LiCaN [Pnma], (010) surface, 7.3 Å film / TPSS / theoretical band gap 0.8 eV
Ba$_{2}$LaSbO$_{6}$ [#12], (010) face, 6.1-Å-thick slab / PBE0@PBE / theoretical band gap 4.2 eV
MoFe$_{2}$B$_{4}$, thin (001)-oriented layer, approximately 12 Å thick, with Os on the outermost Fe sites / DFT (PBE) / theoretical band gap 0.0 eV
Zn$_{5}$S$_{4}$Te [#119] / HSE06 hybrid DFT / theoretical band gap 2.1 eV
TaPtAl$_{2}$ [#26], (010) face, 17.0-Å-thick slab / r2SCAN meta-GGA / theoretical band gap 0.0 eV
Al$_{2}$AsSb [#160], (11$\bar{2}$0) face, 10.6-Å-thick slab / HSE06@PBE / theoretical band gap 1.1 eV
ScInN$_{2}$ [#123] / HSE06 hybrid DFT / theoretical band gap 1.4 eV
Ge2SiC [Pmn21], (100) surface, 6.2 Å film / DFT (PBEsol) / theoretical band gap 0.0 eV
Hf$_{2}$ZrTiS$_{8}$ [#10], two-dimensional (2D) nanosheet, 3 monolayers / vdW-DF-C09 / theoretical band gap 0.6 eV
LaY2Al3O9 [P-3m1] / WC / theoretical band gap 2.9 eV
MnFe$_{2}$Co [#65], (010) face, 3.9-Å-thick slab / DFT (PBEsol) (remark: doubtful) / theoretical band gap 0.0 eV
Ge$_{2}$CSi$_{7}$ [#8] / HSE06 hybrid DFT (remark: doubtful: the step to a band edge, which was taken from another method's bands, may not hold here) / theoretical band gap 0.0 eV
rutile-type SiO$_{2}$, (100) face, 6.3-Å-thick slab / HSE06@PBE / theoretical band gap 6.5 eV [measured: bulk SiO2 (P42/mnm): optical gap 8.75 eV (single crystal, 290 K, optical absorption threshold)]
tetragonal scheelite BiVO$_{4}$ / DFT (PBEsol) / theoretical band gap 2.0 eV
FeNiB [#69], (110) face, 5.3-Å-thick slab / DFT-LDA / theoretical band gap 0.0 eV
In3AsSb2 [Imm2], (100) surface, 9.2 Å film / HSE03 / theoretical band gap 1.2 eV
Ga$_{2}$TeSe [#160] / PW91 / theoretical band gap 0.3 eV [measured: GaTe0.5Se0.5 (alloy, monoclinic, C2/m): band gap 1.8 eV (nanostructure, photoluminescence)]
SnSiGe$_{2}$ [#160] / optB88-vdW / theoretical band gap 0.0 eV
Al$_{3}$P$_{2}$As [#31], (100) face, 7.9-Å-thick slab / HSE06@PBE / theoretical band gap 2.1 eV
MnP-type PtGe [Pnma], (100) surface, 11.6 Å film / DFT (PBE) / theoretical band gap 0.0 eV [measured: bulk PtGe (Pnma): band gap 0 eV (a metal, no gap)]
InGa$_{4}$N$_{5}$ [#12] / mBJ / theoretical band gap 2.1 eV [measured: InGa4N5 (alloy, P63mc): band gap 2.66 eV (film, 45 nm, band-edge photoluminescence peak)]
CrB$_{4}$ [#71], (110) face, 9.6-Å-thick slab / r²SCAN+rVV10 (remark: doubtful) / theoretical band gap 0.0 eV
SnO$_{2}$, thin (110)-oriented layer, approximately 7 Å thick, with Hf on the outermost Sn sites / DFT (PBEsol) / theoretical band gap 1.7 eV
hexagonal close-packed Tc / rev-vdW-DF2 / theoretical band gap 0.0 eV [measured: band gap 0 eV (a metal, no gap)]